{"formula": "CuAlSSe", "sg": "Cc", "case": "P substituting for S, 1 in 10", "xc": "PBEsol", "substitution energy [eV]": 1.71}
{"formula": "Ir4SeO7", "sg": "P1", "case": "middle pair", "xc": "HSE06", "density of states within about 0.4 eV of the Fermi level [states/eV per atom]": 0.369}
{"formula": "BaHgSe2", "sg": "Pmc21", "xc": "GW (G0W0 from PBE)", "calculated widest gap near the Fermi level [eV]": 1.705, "calculated gap between filled and empty levels [eV]": 1.705, "lab value": "band gap 1.56 eV (optical diffuse reflectance spectroscopy)"}
{"formula": "Ge1 K1 Te3", "sg": "P-1", "case": "Ba_K defect, 1/6 substitution", "xc": "r2SCAN", "substitution energy [eV]": -1.39}